Computed values

CsScSe2O6 (Pnma), on the r2SCAN structure / DD-r²SCANH with spin-orbit coupling / calculated least direct gap 7.49 eV [measured: optical gap 5.2 eV (298 K, UV-vis diffuse reflectance)]
2H-WSe2 (P63/mmc) / HSE06+D3 (remark: the highest of several in any direction) / LO phonon at Γ 327 cm⁻¹
orthorhombic FeDyO3 / revPBE / formation energy -2.28 eV/atom [measured: formation enthalpy -1379 kJ/mol (compiled experimental thermochemistry)]
C15 Ir2Sc (Fd-3m) / RPBE / formation energy -0.74 eV/atom [measured: formation enthalpy -199 kJ/mol (by direct synthesis calorimetry)]
monoclinic B2S3 (P21/c) / HSEsol / volume 20.9 Å³/atom [measured: volume 20.04 Å³/atom (diffraction)]
Fe3Si (Fm-3m) / BLYP / isotropic shear modulus 73.8 GPa / isotropic Young's modulus 196 GPa / isotropic Poisson's ratio 0.331 / elastic constant C11 248 GPa / elastic constant C12 166 GPa / elastic constant C13 166 GPa [measured: shear modulus 88 GPa (experimental value quoted from Rausch and Kayser), Young's modulus 203.07 GPa, C11 232 GPa (single crystal, 293 K, ultrasonic), C12 156 GPa (single crystal, 293 K, ultrasonic)]
full-Heusler GaHfPd2 / revPBE / magnetic moment 0.00 μB/atom
NbF5 (C2/m) / revPBE+D3 / lattice constant a 9.846 Å / lattice constant b 14.757 Å / lattice constant c 5.280 Å / cell angle β 95.47 degrees [measured: a = 9.627, b = 14.456, c = 5.128 Å (293 K, powder XRD, on the paper's own axes)]
cubic CoO (Fm-3m) / vdW-DF-cx (remark: without LO-TO splitting) / highest zone-center phonon 382 cm-1 [measured: highest zone-centre phonon 335.7 cm⁻¹ (rocksalt, paramagnetic, single crystal, 295 K, infrared reflectivity)]
CdCl2-type NiI2 (R-3m) / revPBE (remark: it relaxed far from the starting structure) / volume 43.8 Å³/atom
PbFCl-type BaClF / HSEsol / volume 22.5 Å³/atom [measured: volume 23.25 Å³/atom (diffraction)]
CaF2 (Fm-3m) / DFT (PBEsol) / TO phonon at Γ 249 cm⁻¹ [measured: zone-centre TO phonon 257 cm⁻¹ (fluorite)]
LiBaB9O15 (R-3c), on the r2SCAN structure / LC-ωPBE / calculated band gap 13.05 eV
GaBa2Se4 (P21/c) / HSE06+D3 / calculated band gap 1.90 eV [measured: band gap 1.63 eV (UV/vis/NIR diffuse reflectance)]
TaTlS3 (Pnma) / hybrid DFT (HSE06) / formation energy -0.90 eV/atom
Cd3Cs2Te4 (Ibam) / optB88-vdW / lattice constant a 6.780 Å / lattice constant b 13.243 Å / lattice constant c 15.504 Å [measured: a = 6.667, b = 13.01, c = 15.39 Å (diffraction, on the paper's own axes)]